optB86b-vdW run on YAgTe2 (space group P3m1) finished: total magnetic moment per atom = 0.00 Bohr magnetons per atom
DD-r²SCANH with spin-orbit coupling run on SnO₂ (space group Pnma) finished: computed energy gap = 4.49 eV; vs experiment: SnO2 (P42/mnm): band gap 3.6 eV (300 K, optical)
TASK run on CsNa3Th2F12 (space group P3) finished: excess of the minimum direct energy gap over Eg (DFT, TASK functional) = 0.07 eV
r²SCAN+rVV10 run on KTiO₂F perovskite (space group P4/mmm) finished: calculated density = 3.80 g/cm^3, decomposition energy (negative if stable) = 94 meV/atom, crystal binding energy relative to isolated atoms = 5.62 eV per atom; vs experiment: KTiO2F (cubic perovskite, Pm-3m): density 3.68 g/cm³ (X-ray density)
r²SCAN+rVV10 run on B1 MgO finished: volume per atom = 9.2 A^3/atom; vs experiment: volume 9.34 Å³/atom (296 K, diffraction)
r2SCAN run on Ti₃Ni₃GaSi₂ (space group P6̄2m) finished: calculated density = 6.21 g/cm^3, decomposition energy (negative if stable) = 36 meV/atom, crystal binding energy relative to isolated atoms = 5.20 eV per atom, total DOS at the Fermi energy = 0.58 per eV per atom
PBE run on Ti₅Ga₃ (space group I4/mcm) finished: calculated density = 5.68 g/cm^3, decomposition energy (negative if stable) = -10 meV/atom, crystal binding energy relative to isolated atoms = 4.71 eV per atom, total DOS at the Fermi energy = 0.99 per eV per atom
r2SCAN run on UIr2Si2 (space group I4/mmm) finished: enthalpy of formation = -0.98 eV per atom
r2SCAN run on RbKTe2 (space group P-6m2) finished: calculated density = 3.44 g/cm^3, decomposition energy (negative if stable) = 0 meV/atom, crystal binding energy relative to isolated atoms = 2.56 eV per atom
r²SCAN+rVV10 run on MgMnVTe₃ (space group R3m) finished: enthalpy of formation = -0.65 eV per atom
r²SCAN+rVV10 run on Ta₃SBr₇ (space group Cm) finished: total magnetic moment per atom = 0.00 Bohr magnetons per atom
PBE run on YB₁₂ (space group Fm3̄m) finished: computed energy gap = 0.00 eV; vs experiment: band gap 0 eV (a metal, no gap)